Benchmark for AgTiF6 (P-1)

Volume
- calculated, HISS: 15.98 Å³/atom
- calculated, r²SCAN: 13.85 Å³/atom
- calculated, r²SCAN+U: 13.88 Å³/atom
- calculated, LDA+U: 12.35 Å³/atom
- calculated, HSE06: 15.73 Å³/atom
- calculated, vdW-DF: 14.57 Å³/atom
- calculated, GGA-PBEsol: 14.55 Å³/atom
- calculated, GGA-PBE: 15.87 Å³/atom
- calculated, r²SCAN+U+rVV10: 13.18 Å³/atom
- calculated, SevenNet-l3i5 (machine-learned potential): 15.71 Å³/atom
- calculated, MACE-MPA-0 (machine-learned potential): 16.24 Å³/atom
- expt.: 14.10 Å³/atom (diffraction)